First-principles data

When Zn4Ge4Te3Se (P3m1) is calculated with HSE06 hybrid DFT, the calculated band gap is 0.00 eV. When the (001) surface of ZrSc$_2$N$_3$ (Immm) (14.3 Å thin film) is calculated with HSE12s, the calculated band gap is 0.00 eV. When the (001) surface of PtNbSi (Pnma) (11.0 Å thin film) is calculated with HSE06 hybrid DFT, the calculated band gap is 0.00 eV. We ran r2SCAN meta-GGA on AlRuMo (I4mm) and found that its calculated band gap is 0.00 eV. We ran PBE0-1/3 on antiperovskite Sr$_3$GeO (Pnma) and found that its calculated band gap is 1.76 eV. We ran HSE06 hybrid DFT on CoPd2Ni5 (C2/m) and found that its calculated band gap is 0.00 eV. We ran HISS on the (11-20) surface of ordered InP$_{0.75}$As$_{0.25}$ (P3m1) (6.3 Å thin film) and found that its calculated band gap is 2.04 eV. We ran HSE06 hybrid DFT on the (100) surface of Ta2Co (I4/mcm) (9.1 Å film) and found that its calculated band gap is 0.00 eV. In experiments on bulk Ta2Co (C16, I4/mcm), the band gap is 0 eV (a metal, no gap). We ran HSEsol on the (001) surface of ordered Mg$_{0.5}$Zn$_{0.5}$O (I4$_1$/amd) (8.5 Å thin film) and found that its calculated band gap is 2.90 eV. Experiment gives Mg0.5Zn0.5O (alloy) a band gap of 4.5 eV (film). We ran GGA-PBEsol on the (100) surface of HgZn4Te5 (Imm2) (6.5 Å film) and found that its calculated band gap is 1.46 eV. When FeTiH (Pmma) is calculated with GGA-PBEsol, the calculated band gap is 0.00 eV. We ran r2SCAN meta-GGA on TiSr$_2$O$_3$F$_2$ (P4/nmm) and found that its calculated band gap is 2.72 eV. In experiments on it, the band gap is 3.36 eV (powder, 295 K, diffuse reflectance). We ran HSE06 hybrid DFT on the (001) surface of Pb$_2$FeLiO$_6$ (C2/c) (8.5 Å thin film) (remark: not the ground state) and found that its calculated band gap is 0.00 eV. When a (100) film of AlCuCa (thickness: approx. 14 Å, indexing: ordered cell, substitution: Pt for outermost Cu) is calculated with DFT-LDA, the calculated band gap is 0.00 eV. We ran HSE06 hybrid DFT on the (100) surface of AlPd$_8$Fe$_2$ (C2/m) (13.2 Å thin film) and found that its calculated band gap is 0.00 eV. When CdZnMg$_2$S$_3$Se (Amm2) is calculated with HSEsol, the calculated band gap is 2.54 eV. We ran r2SCAN+rVV10 on SnAs2Te4 (C2/m) and found that its calculated band gap is 0.22 eV. When ordered As$_2$Te$_{0.5}$S$_{2.5}$ (Cm) is calculated with rev-vdW-DF2, the calculated band gap is 0.83 eV. When Ga3B2NP4 (R3m) is calculated with r2SCAN meta-GGA, the calculated band gap is 0.00 eV. We ran GGA-PBEsol on NiCaO$_3$ (R-3c) and found that its calculated band gap is 0.00 eV. We ran HSE06 hybrid DFT on USb (uranium monoantimonide) (Pm-3m) and found that its calculated band gap is 0.00 eV. Experimentally, USb (NaCl type, Fm-3m) has a band gap of 0 eV (metallic, no gap). We ran r2SCAN meta-GGA on ordered HgSe$_{0.25}$S$_{0.75}$ (Cm) and found that its calculated band gap is 0.00 eV. We ran B1WC on Zn$_3$HgCd$_2$Te$_6$ (P31m) and found that its calculated band gap is 1.51 eV. We ran HSE06 hybrid DFT on a (100) film of Al$_7$Mg$_2$Ca$_3$ (slab thickness of about 14 Å, surface indexed in the ordered cell) and found that its calculated band gap is 0.00 eV.